Computed values

TiSiO4 (P21) was studied in DFT-PBEsol, where its volume equals 21 Å³ per atom.
Within MACE-MPA-0 (machine-learned potential), cubic In4SbAs3 (P-43m) is found to have a volume of 31 Å³ per atom.
orthorhombic Cs2PdPt2Se4 (cesium palladium platinum selenide) (Fmmm) was studied in DFT-PBEsol, where its volume equals 29 Å³ per atom.
Within MACE-MPA-0 (machine-learned potential), monoclinic HfZrO4 (hafnium zirconium oxide) (Pc) is found to have a volume of 12 Å³ per atom.
Within DFT-PBE, trigonal ZnHgSSe (P3m1) is found to have a volume of 25 Å³ per atom.
RbMnSb (P4/nmm) was studied in DFT-PBEsol (remark: not the ground state), where its volume equals 30 Å³ per atom. Experimentally, it has a volume of 31.60 Å³/atom (diffraction).
Within DFT-PBEsol, diamond cubic Si (Fd-3m) is found to have a volume of 20 Å³ per atom. When it is measured, the volume is 20.02 Å³/atom (300 K, diffraction).
Pt5S2Se8 (C2/m) was studied in PBE+D3(BJ), where its volume equals 19 Å³ per atom.
Within DFT-PBEsol, rhombohedral Hg4ZnSe5 (mercury zinc selenide) (R3m) is found to have a volume of 28 Å³ per atom.
alpha′-Ga2S3 (Cc) was studied in PET-OMAD-S (machine-learned potential), where its volume equals 21 Å³ per atom. In the lab, it shows a volume of 21.34 Å³/atom (294 K, diffraction).
Within PBE+D4, Mg4AgAu3 (Im-3m) is found to have a volume of 18 Å³ per atom.
Within DFT-PBE, orthorhombic Ti2NbVO8 (titanium niobium vanadium oxide) (Immm) is found to have a volume of 11 Å³ per atom.
Within PBE+D3, tetragonal MgSnP2 (magnesium tin phosphide) (I-42d) is found to have a volume of 25 Å³ per atom.
Within PET-MAD-S 1.6 (machine-learned potential), orthorhombic In2AlN3 (indium aluminum nitride) (Cmc21) is found to have a volume of 14 Å³ per atom.
Within DFT-PBE, monoclinic In2GaAlSbAs3 (Cm) is found to have a volume of 28 Å³ per atom.
orthorhombic Ti4N4Cl3Br (Fmm2) was studied in vdW-DF2, where its volume equals 18 Å³ per atom.
CsCl-type CrFe was studied in DFT-PBE, where its volume equals 11 Å³ per atom.
MgBe3O4 (Cm) was studied in MACE-MPA-0 (machine-learned potential), where its volume equals 8 Å³ per atom.
BaSrTi2O6 (Fm-3m) was studied in DFT-PBE, where its volume equals 13 Å³ per atom.
Within PBE+D3(BJ), β-GaSe (P63/mmc) is found to have a volume of 25 Å³ per atom. Experiment gives it a volume of 24.24 Å³/atom (diffraction).
monoclinic WSnTeSe3 (C2/m) was studied in DFT-r2SCAN, where its volume equals 28 Å³ per atom.
monoclinic intermetallic NiCuAl (Cm) was studied in MACE-MPA-0 (machine-learned potential), where its volume equals 12 Å³ per atom.
Within EAM (force field), fct CoPt is found to have a volume of 13 Å³ per atom. When it is measured, the volume is 13.34 Å³/atom (diffraction).
orthorhombic GaAlP2 (gallium aluminum phosphide) (Pmc21) was studied in WC, where its volume equals 21 Å³ per atom.